| formula | symmetry | case | experiment | method | remark | result |
|---|---|---|---|---|---|---|
| CuSbF4 | Cmmm, No. 65 | at 2 GPa | - | PW91 | - | calculated band gap 0.00 eV |
| defect chalcopyrite ZnIn2Se4 | - | - | ZnIn2Se4 (I-4): electronic permittivity 6.84 (film, nanostructure, transmittance and reflectance) | PBEsol | doubtful | average ε_∞ 8.287; orientationally averaged refractive index in the long-wavelength limit 2.879 |
| Sc3InN4 | C2/m | +0.75% biaxial strain in the (001) plane | - | PBE | - | hole eff. mass (directional harmonic avg.) 0.577 m_e; energy relative to the unstrained structure 1.438 meV per atom; direction-averaged in-plane stress σ_ip (positive for tension) 2.732 GPa |
| LiBiPb2O6 | R3, No. 146 | - | - | PBEsol | - | hole eff. mass (directional harmonic avg.) 1.892 m_e |
| ScGaAl2N4 | Pm, No. 6 | under uniaxial strain of +1.5% in the [010] direction | - | PBEsol | - | calculated band gap 2.91 eV |
| MnFe5 | P-3m1, No. 164 | - | - | PBEsol | - | mean atomic volume 10.8 Å3/atom |
| Zn2HfSiO6 | R3, No. 146 | - | - | PBE | - | hole eff. mass (directional harmonic avg.) 3.008 m_e |
| tetragonal BaTiO3 | - | uniaxial strain ∥ [001]: -3%, transverse dimensions constant | - | PBE | - | ⟨d_NN⟩ 2.098 Å; shortest bond length from O to its first coordination sphere 1.838 Å; largest O–ligand distance in the first coordination shell 2.004 Å |
| ordered Mg0.5Zn0.5O | P3m1, No. 156 | under uniaxial strain of -1.5% in the [11-20] direction | Mg0.5Zn0.5O (alloy, P63mc): band gap 4.5 eV (film) | PBE0 | - | calculated band gap 4.19 eV |
| Mn3PtN | R-3m, No. 166 | biaxially strained by +2% in the (10-10) plane | - | PBEsol | doubtful | energy relative to the unstrained structure 7.169 meV per atom |
| ScGaAl2P4 | P4/mmm, No. 123 | biaxially strained by +3% in the (001) plane | - | optB88-vdW | - | calculated band gap 0.00 eV |
| DyPtBi | F-43m, No. 216 | -2.25% biaxial strain in (001), no Poisson relaxation | - | PBE | - | calculated band gap 0.00 eV |
| Pb2Sn4S3Se3 | P2/m, No. 10 | biaxially strained by -0.8% in the (001) plane | - | PBEsol | - | mean atomic volume 25.5 Å3/atom |
| MnNiF4 | Cmmm, No. 65 | biaxially strained by +1% in the (001) plane | - | PBEsol | - | largest Ni–ligand distance in the first coordination shell 2.032 Å; ε_⊥ (normal to the (001) plane) -0.955 % |
| Zn3SiO5 | P4/nmm, No. 129 | - | - | PBE | - | mean atomic volume 11.0 Å3/atom |
| FeCl2 | C2/m, No. 12 | +3% biaxial strain in (001), no Poisson relaxation | - | PBEsol | not the ground state | calculated band gap 0.00 eV |
| SnCdO2 | P4mm, No. 99 | - | - | PET-OMAD-S+D3(BJ) (machine-learned potential) | - | mean atomic volume 15.3 Å3/atom |
| MoSTe | R3m, No. 160 | biaxially strained by +3% in the (0001) plane | - | PBE0 | - | calculated band gap 1.25 eV |
| Hf2ZrCr2N5 | I4/mmm, No. 139 | - | - | PBE | - | mean atomic volume 10.9 Å3/atom |
| cubic SrSnO3 | Pm-3m | - | - | r²SCAN | - | VRH Poisson's ratio 0.250; longitudinal sound speed in the polycrystalline material 6.988 km/s; transverse sound velocity v_t of the polycrystalline aggregate 4.036 km/s; Debye temperature Θ_D from the average sound velocity 561.3 K |
| PbSiO3 | Pm-3m, No. 221 | +6.75% shear deformation between [001] and [110] | - | LDA | - | calculated direct gap E_g,dir 2.929 eV |
| AgLaNb2O7 | I-4m2, No. 119 | at 10 GPa | - | PBEsol | - | lattice constant a 3.831 Å; c-axis length 19.95 Å; D_calc 6.179 g/cm³; ⟨d_NN⟩ 1.994 Å; shortest bond length from O to its first coordination sphere 1.782 Å; largest O–ligand distance in the first coordination shell 2.195 Å |
| PbZnSe2 | P3m1, No. 156 | - | - | PBE | doubtful: it includes the strain energy of another functional's geometry | formation energy per atom -0.48 eV per atom |
| HfNbC2 | P4/mmm, No. 123 | - | - | MACE-MPA-0 (machine-learned potential) | - | formation energy per atom -0.80 eV per atom |